In the lab, unstrained CdS (sphalerite, F-43m) shows a band gap of 2.42 eV (298 K).
Task: estimate the optB88-vdW result for zinc-blende CdS (F-43m) (+3% uniaxial strain along [110], other dimensions held).
Answer: theoretical smallest direct gap 0.767 eV

Task: estimate the revTPSS result for BN (F-43m).
Answer: median energy of the optical transitions 12.38 eV

In experiments on RbAuF4 (I4/mcm) at ambient pressure, the volume is 18.86 Å³/atom (diffraction).
Task: estimate the DFT-LDA result for RbAuF₄ (P4/mmm, #123) (at a pressure of 2.5 GPa).
Answer: volume 17.7 Å³ per atom

Task: estimate the r²SCAN result for Ag₄Au₄Al (Cm, #8) (under biaxial strain of -2% in the (001) plane).
Answer: density of states within about 0.2 eV of the Fermi level 0.269 states/eV per atom, energy relative to the unstrained cell 3.660 meV/atom and mean in-plane stress, positive in tension -1.737 GPa